{"compound": "AlB2-type VB2", "space_group": "P6/mmm, No. 191", "method": "LDA", "cell volume per atom [A^3/atom]": 7.5, "expt.": "volume 7.82 Å³/atom (diffraction)"}
{"compound": "BaMgAu", "space_group": "P4/nmm, No. 129", "method": "PBEsol", "cell volume per atom [A^3/atom]": 28.8}
{"compound": "In2SbAs", "space_group": "P-4m2", "method": "LDA", "cell volume per atom [A^3/atom]": 30.3}
{"compound": "monoclinic AlNbO4", "space_group": "C2/m", "method": "PBEsol", "cell volume per atom [A^3/atom]": 11.7}